Computed values

PBEsol predicts that rhombohedral ZrTi3N4 [R-3m] has a volume per atom of 9.9 Å^3/atom. PBEsol gives GaAlP2 [P3m1] (at 8 GPa) a volume per atom of 18.7 Å^3/atom. PBEsol predicts that cubic Li2AuSb [F-43m] has a volume per atom of 17.2 Å^3/atom. When it is measured, the volume is 16.71 Å³/atom (diffraction). PBE predicts that B2 YRh [Pm-3m] has a volume per atom of 20.3 Å^3/atom. As measured, YRh (Pm-3m) has a volume of 19.77 Å³/atom (diffraction). vdW-DF-cx predicts that 2H-WSe2 [P6_3/mmc] has a volume per atom of 20.2 Å^3/atom. In the lab, it shows a volume of 20.26 Å³/atom (diffraction). PET-OMat-S (machine-learned potential) predicts that trigonal Ta2Nb3MoC6 [P3m1] has a volume per atom of 11.2 Å^3/atom. PBE gives rhombohedral BiRuO3 [R3c] a volume per atom of 12.4 Å^3/atom. MACE-MPA-0 (machine-learned potential) predicts that monoclinic TiNb2Mo5 [Cm] (biaxial ε_∥ = -2.4%, (001) plane) has a volume per atom of 16.0 Å^3/atom. PBEsol gives β-SiC (at p = 12 GPa) a volume per atom of 9.8 Å^3/atom. When SiC (F-43m) at ambient pressure is measured, the volume is 10.35 Å³/atom (diffraction). MACE-MPA-0 (machine-learned potential) gives tetragonal Ti4Cu5Ni [P4/mmm] a volume per atom of 14.0 Å^3/atom. PBEsol predicts that orthorhombic PbSi3C2Ge2 [Amm2] has a volume per atom of 17.0 Å^3/atom. MACE-MPA-0 (machine-learned potential) gives Ge2PbC3 [P3m1] (-0.75% uniaxial strain along [0001]) (remark: doubtful: it relaxed to a cell whose proportions differ from the given one's by over 8%) a volume per atom of 14.8 Å^3/atom. PET-MAD-S 1.6 (machine-learned potential) gives tetragonal AuCu2AsS4 [P-42m] a volume per atom of 19.5 Å^3/atom. PBEsol gives InAlO3 [P63/mmc] a volume per atom of 10.9 Å^3/atom. PBE predicts that 4H-Ge [P6_3/mmc] (biaxial ε_∥ = -1%, (0001) plane) has a volume per atom of 23.6 Å^3/atom. As measured, unstrained Ge (Fd-3m) has a volume of 22.64 Å³/atom (298 K, diffraction). PBEsol gives Ag2PbHfO4 [P-3m1] a volume per atom of 16.0 Å^3/atom.